## Co, (110) film, about 8 Å thick, with Cu for the outermost Co
DFT-PBE results
mean distance to the closest neighbouring atom: 2.461 Å
thickness t measured between outermost atomic centres: 6.266 Å
distance from a substituted site to the nearest host atom in the film: 2.506 Å

## tetragonal Ag2Sb2Te3Se (I4/mmm)
DFT-r2SCAN results
mean atomic volume: 27.0 Å^3/atom

## 2H-carborundum (10-10) surface (P6_3mc), 13.3 Å film, hydrogen-capped
RPBE results
electron affinity (EA): 2.25 eV

## orthorhombic Sn2CdMgSe4 (Cmmm), Cl replacing Se (Cl_Se) (next to 1 Cd, 1 Mg and 4 Sn), 12.5% Cl
DFT-PBE results
density of electronic states g(E) within roughly 0.4 eV on either side of the Fermi level: 0.165 states/eV per atom

## β-BiI (C2/m), neutral I-on-Bi antisite (3-fold site), 24-atom cell
PBE+D3(BJ) results
mean outward displacement of first-shell atoms from the defect site: 0.136 Å
largest displacement magnitude among host-lattice atoms: 0.655 Å

## trigonal Ge5Si (11-20) surface (P3m1), 6.0 Å film, hydrogen-capped
DFT-PBEsol results
ionization energy: 4.64 eV

## tetragonal ZrHfSiGeO8 (I-4)
DFT-PBE results
mean atomic volume: 10.4 Å^3/atom

## AuCuSn8 (C222), (010) surface, 6.1 Å film
DFT-r2SCAN results
remark: doubtful: it includes the strain energy of another functional's geometry
E_surf: 0.30 J/m²

## orthorhombic NbW (100) surface (Cmmm), 9.6 Å film
DFT (LDA) results
mean distance to the closest neighbouring atom: 2.678 Å
film thickness measured between the outermost atomic centers: 7.924 Å
closest atom–atom distance: 2.611 Å

## SnGeSb4Se4Te4 (Cm)
DFT-r2SCAN results
calculated electronic band gap: 0.00 eV

## monoclinic SnSrS2 (010) surface (P2_1/c), 11.7 Å film
HSE06@PBE results
calculated lowest direct bandgap: 2.308 eV

## orthorhombic Al2GaN3 (100) surface (Cmc2_1), 4.7 Å film
HSE06@PBE results
calculated electronic band gap: 3.04 eV
measured: Al2GaN3 (alloy, P63mc): band gap 4.87 eV (film, optical transmittance and reflectance)

## hexagonal In2TeSe (P6_3mc)
r²SCAN+D3(BJ) results
a-axis lattice constant: 4.173 Å
length of lattice vector c: 17.53 Å

## Ti2NbMoSi8 (C222)
DFT-r2SCAN results
calculated electronic band gap: 0.00 eV

## fcc palladium
DFT-PBE results
density of electronic states g(E) within roughly 0.2 eV on either side of the Fermi level: 2.245 states/eV per atom
average vF: 2.794 10⁵ m/s

## monoclinic ZnCdBr4 (C2/m), atomically thin sheet, 1 layer
HSE06@PBE results
calculated electronic band gap: 4.46 eV

## cubic GaIn3P4 (P-43m)
DFT-PBEsol results
remark: doubtful
static εr: 14.6

## FeSiAs (F-43m), neutral As-on-Si antisite, 24-atom cell
DFT-PBE results
density of electronic states g(E) within roughly 0.4 eV on either side of the Fermi level: 0.693 states/eV per atom

## monoclinic In6CuAg (110) surface (C2/m), 11.7 Å film
SevenNet-l3i5 (machine-learned potential) results
E_surf: 0.27 J/m²

## orthorhombic SnTiO4 (Cmmm)
DFT-PBE results
formation enthalpy: -2.30 eV/atom

## monoclinic Bi4Se3S2Te (Cm)
DFT-PBE results
remark: doubtful: it includes the strain energy of another functional's geometry
enthalpy of mixing ΔH_mix from the C2/m end members Bi4Se5Te and Bi4S5Te: 2.410 meV atom⁻¹

## Al2Co, slab model of the (001) surface, about 8 Å thick, with Ti for the outermost Al
DFT-r2SCAN results
density of electronic states g(E) within roughly 0.2 eV on either side of the Fermi level: 0.746 states/eV per atom
spin polarisation in the vicinity of the Fermi level: 99.96 %
highest spin moment of any atom: 1.099 μB

## monoclinic Ga5P4As (010) surface (Cm), 5.8 Å film
HSE06@PBE results
calculated electronic band gap: 1.00 eV
measured: bulk Ga5P4As (alloy, F-43m): band gap 2.2 eV (300 K)

## trigonal Si3GeSn2 (P3m1)
r²SCAN+D3(BJ) results
remark: doubtful: it includes the strain energy of another functional's geometry
formation enthalpy: 0.12 eV/atom